{"compound": "Sc3Zn3N", "space_group": "Fd-3m", "system": "(111) surface", "method": "r2SCAN+rVV10", "surface formation energy [J/m^2]": 1.72}
{"compound": "ilmenite magnesium metastannate", "system": "face: (0 1 2)", "method": "a search for surface states (r2SCAN)", "calculated portion of the bandgap spanned by surface states [eV]": 0.93, "calculated in-gap extent of occupied surface states above the bulk VBM [eV]": 0.65, "calculated extension of empty surface states into the gap from the conduction band edge [eV]": 0.29}
{"compound": "MgGa2SnAs4", "space_group": "I-4", "method": "r2SCAN+rVV10", "area-weighted mean surface energy from the Wulff construction [J/m^2]": 0.83, "largest {hkl} Wulff area fraction [%]": 58, "degree of flatness of the equilibrium particle shape": 1, "particle elongation (Gibbs–Wulff construction)": 1, "Wulff shape sphericity Ψ": 0.94, "nanoparticle formation energy (size 5 nm) [eV atom⁻¹]": -0.238}
{"compound": "Re-Al compound ReAl", "space_group": "No. 129", "method": "r2SCAN meta-GGA", "G-modulus [GPa]": 161, "elastic modulus [GPa]": 394}
{"compound": "Y2Ni2Cu", "space_group": "Immm", "system": "(013) surface, no spin", "method": "DFT (PBEsol)", "surface formation energy [J/m^2]": 1.40}
{"compound": "Lu12TaSb3O28", "space_group": "C2/m", "system": "(30-1) surface", "method": "r2SCAN meta-GGA", "surface formation energy [J/m^2]": 1.10}
{"compound": "B2 RuZr(211) surface", "space_group": "No. 221", "method": "r2SCAN meta-GGA", "work function [eV]": 3.30}
{"compound": "V-Cr-Ru compound V₄CrRu", "space_group": "No. 65", "system": "(001)-oriented surface", "method": "learned potential, on a structure that it relaxed and DFT didn't", "ML-potential ΔE_ads(CO) on the ML-relaxed, not DFT-relaxed, structure [eV]": -2.14}
{"compound": "L10 PdMn(101) surface", "space_group": "No. 123", "system": "slab: large", "method": "learned potential, on a structure that it relaxed and DFT didn't", "ML-potential ΔE_ads(CO) on the ML-relaxed, not DFT-relaxed, structure [eV]": -0.69}
{"compound": "SrMnSe₂O₆", "space_group": "No. 14", "method": "r2SCAN+U", "V/N [Å^3/atom]": 15.9, "experiment": "volume 15.74 Å³/atom (298 K, diffraction)"}
{"compound": "palmierite-type Ba3Nb2O8", "space_group": "R-3m", "method": "r2SCAN+U ΔSCF, scaled to measurement", "estimated position of the lowest-energy 4f–5d absorption of trivalent cerium [eV]": 3.62}
{"compound": "LiMnO(AsO4)", "space_group": "P-1", "method": "r2SCAN+U+rVV10", "D_calc [g/cc]": 4.41, "E_compound − E_competing phases [meV/atom]": 40}
{"compound": "Sr₂ZnO₃ (strontium zinc oxide)", "space_group": "No. 15", "method": "an estimate of Ce³⁺'s light (PBEsol ΔSCF and a learned potential's force constants, scaled to measurement)", "predicted energy of the 5d–4f luminescence of Ce³⁺ [eV]": 2.61}
{"compound": "gallium monoarsenide", "method": "HSE06 hybrid DFT", "p-type Fermi surface complexity factor calculated with the HSE06 hybrid functional": 1.9, "smallest eigenvalue of the HSE06 hole effective mass tensor [mₑ]": 0.38, "mh* in the heaviest direction (HSE06) [mₑ]": 0.38, "HSE06 minimum direct VB1–VB2 splitting near the VBM [eV]": 0.00, "assured hole Fermi surface complexity factor (HSE06)": 1.9, "assured hole DOS mass mdh calculated with the HSE06 hybrid functional [mₑ]": 0.60}
{"compound": "Ba₃OTe₂", "space_group": "No. 62", "method": "r2SCAN+rVV10", "G-modulus [GPa]": 18, "elastic modulus [GPa]": 45}
{"compound": "Ca-Mn-Ir compound Ca₂MnIr₃", "space_group": "No. 166", "method": "r2SCAN meta-GGA", "root mean square Fermi velocity [10⁵ m/s]": 2.51, "ωp (E ∥ a) [eV]": 2.77, "intraband plasma frequency for b-axis polarisation [eV]": 2.77, "Drude plasma frequency for E ∥ c [eV]": 2.30}
{"compound": "Ag2S", "space_group": "Cmcm", "method": "HSE06 hybrid DFT", "calculated lowest direct bandgap [eV]": 2.11, "experiment": "Ag2S (low-temperature monoclinic, P21/c): band gap 1.0 eV (298 K)"}
{"compound": "Hf3TiV8", "space_group": "Cm", "system": "(010) surface", "method": "r2SCAN meta-GGA", "work function [eV]": 3.72}
{"compound": "Mg₇Hg₈SnO₁₆ (magnesium mercury tin oxide)", "space_group": "No. 12", "method": "r2SCANh", "V/N [Å^3/atom]": 13.6}
{"compound": "NaAgO (sodium silver oxide)", "space_group": "No. 139", "method": "HSE06 hybrid DFT", "calculated E_gap [eV]": 2.41}
{"compound": "MnY₂SbO₇", "space_group": "No. 74", "method": "r2SCAN (on a learned potential's structures, which DFT didn't relax again where its forces were small, with any size correction from that potential's own relaxations)", "3D O vacancy migration barrier [eV]": 1.51}
{"compound": "SrNiGa3", "space_group": "I4mm", "method": "r2SCAN meta-GGA", "E_form [eV atom⁻¹]": -0.46}
{"compound": "Ta-Ni-Al compound TaNi₂Al₅", "space_group": "No. 139", "method": "r2SCAN meta-GGA", "E_form [eV atom⁻¹]": -0.50}
{"compound": "Sr₃LaNb₃O₁₂ (strontium lanthanum niobium oxide)", "space_group": "No. 146", "method": "G0W0@r2SCAN (with r2SCAN's spin-orbit coupling added)", "calculated G0W0+SOC direct band gap [eV]": 5.28, "calculated offset of the smallest direct gap above the band gap in G0W0 with SOC [eV]": 0.19}